{"compound": "GaSnO3", "space_group": "P-31m", "method": "PBEsol", "low-frequency dielectric constant": 9.5}
{"compound": "Pd₃Zr", "space_group": "#139", "method": "HSE06", "ΔHf [eV per atom]": -0.95, "experiment": "Pd3Zr (P63/mmc): formation enthalpy = -337.6 kJ/mol (powder, direct synthesis calorimetry)"}
{"compound": "V2TaNbC4", "space_group": "P2/m", "method": "PBEsol", "density of states within about 0.2 eV of the Fermi energy [states/eV per atom]": 0.414, "Voigt–Reuss–Hill shear modulus [GPa]": 225.4, "polycrystalline Young's modulus (Hill) [GPa]": 548.3, "Poisson's ratio (Hill)": 0.216, "polycrystalline longitudinal sound velocity [km/s]": 8.371, "aggregate shear-wave velocity VS [km/s]": 5.036}
{"compound": "rock-salt CaO", "space_group": "#225", "system": "8 GPa", "method": "PBEsol", "low-frequency dielectric constant": 13.2, "experiment": "CaO (Fm-3m) at ambient pressure: static permittivity = 11.95 (298 K)"}
{"compound": "MgGeF₆", "space_group": "#225", "system": "same cell size and shape as MgTiF₆", "method": "r2SCAN", "low-frequency dielectric constant": 5.0}
{"compound": "Al₂CuNiRu", "space_group": "#107", "system": "-1.2% uniaxial deformation along [110]", "method": "r2SCAN", "cell parameter a [Å]": 2.942, "unit-cell edge length c [Å]": 14.25, "calculated density [g/cm^3]": 7.468, "average nearest-neighbor distance ⟨dNN⟩ [Å]": 2.496, "shortest center-to-vertex distance in the Ni coordination polyhedron [Å]": 2.477, "longest center-to-vertex distance in the Ni coordination polyhedron [Å]": 2.942}
{"compound": "ZrTeHBr", "space_group": "R3m", "method": "LDA", "single-crystal elastic constant C13 [GPa]": 10.79, "single-crystal elastic constant C33 [GPa]": 40.25, "single-crystal elastic constant C44 [GPa]": 9.54, "Poisson's ratio (Hill)": 0.242}
{"compound": "VTiSiC3", "space_group": "P3m1", "system": "at 3 GPa", "method": "BEEF-vdW", "V/N [Å³/atom]": 11.6}
{"compound": "BiKO₂", "space_group": "#15", "system": "biaxially strained by +2% in the (010) plane", "method": "PBEsol", "low-frequency dielectric constant": 15.2}
{"compound": "Cd4SSe3", "space_group": "I-42m", "method": "r2SCAN", "calculated density [g/cm^3]": 5.339, "average nearest-neighbor distance ⟨dNN⟩ [Å]": 2.592, "cell parameter a [Å]": 6.070, "unit-cell edge length c [Å]": 12.13, "mean bond length between the Cd site and its 4 nearest neighbours [Å]": 2.628}
{"compound": "BiAl₂SbTe₄", "space_group": "#10", "system": "2 GPa", "method": "r2SCAN", "cell parameter a [Å]": 6.998, "unit-cell parameter b [Å]": 4.035, "unit-cell edge length c [Å]": 8.020, "calculated density [g/cm^3]": 6.859, "average nearest-neighbor distance ⟨dNN⟩ [Å]": 2.928, "shortest center-to-vertex distance in the Bi coordination polyhedron [Å]": 3.219}
{"compound": "Ta₆O", "space_group": "#12", "system": "5 GPa", "method": "r2SCAN", "density of states within about 0.2 eV of the Fermi energy [states/eV per atom]": 0.480}
{"compound": "Si3CGe2", "space_group": "I-4m2", "system": "-3.6% uniaxial strain along [110], other dimensions held", "method": "PET-OMAD-S (machine-learned potential)", "lowest optical-branch frequency at the BZ center (negative for an imaginary mode) [cm^-1]": 86.77}
{"compound": "ordered Ba₀.₂₅Sr₀.₇₅HAs", "space_group": "#44", "method": "HSE06", "theoretical bandgap energy [eV]": 1.71}
{"compound": "ordered Sc₀.₂₅In₀.₂₅Al₀.₅N", "space_group": "#10", "method": "r2SCAN", "ΔHf [eV per atom]": -1.16}
{"compound": "MoNb₅", "space_group": "#65", "method": "r2SCAN", "density of states within about 0.2 eV of the Fermi energy [states/eV per atom]": 1.216}
{"compound": "SnCdCuAgSe₃S", "space_group": "#1", "method": "PBEsol", "V/N [Å³/atom]": 24.6}
{"compound": "In₂PBi", "space_group": "#122", "method": "PBEsol", "lowest optical-branch frequency at the BZ center (negative for an imaginary mode) [cm^-1]": 31.70, "average lattice thermal conductivity at 300 K [W/(m·K)]": 4.359, "phonon thermal conductivity κph in the plane normal to c at 300 K [W/(m·K)]": 4.630, "c-axis κ_lat at 300 K [W/(m·K)]": 3.817, "average lattice thermal conductivity of the isotopically pure crystal at 300 K [W/(m·K)]": 4.361}
{"compound": "AlB₂N₃", "space_group": "#186", "system": "4 GPa", "method": "r2SCAN", "V/N [Å³/atom]": 7.3}
{"compound": "rock-salt BaO", "space_group": "#225", "method": "r2SCAN+D4", "theoretical smallest valence-to-conduction band gap at the same k-point [eV]": 2.347, "experiment": "smallest direct gap = 3.98 eV (NaCl type, single crystal, 2 K, direct gap at X point)"}
{"compound": "AlTl₄Ir₄B", "space_group": "#12", "method": "LDA", "V/N [Å³/atom]": 17.2}
{"compound": "ordered In₀.₅Ga₀.₅Se₀.₅Te₀.₅", "space_group": "#156", "system": "biaxially strained by -1% in the (0001) plane", "method": "HSE06+D3", "theoretical smallest valence-to-conduction band gap at the same k-point [eV]": 1.057, "E(ε) − E(0) [meV per atom]": 1.749, "mean in-plane stress σ∥ (positive = tensile) [GPa]": -0.890}
{"compound": "GaAl₄NPAs₃", "space_group": "#8", "method": "r2SCAN", "calculated density [g/cm^3]": 3.811, "average nearest-neighbor distance ⟨dNN⟩ [Å]": 2.218, "cell parameter a [Å]": 12.61, "unit-cell parameter b [Å]": 3.843, "unit-cell edge length c [Å]": 9.322, "lattice angle β of the conventional cell [degrees]": 120.4}
{"compound": "AgNCO", "space_group": "#63", "system": "biaxially strained by -1% in the (100) plane", "method": "r2SCAN+D3(BJ)", "longest center-to-vertex distance in the O coordination polyhedron [Å]": 1.230}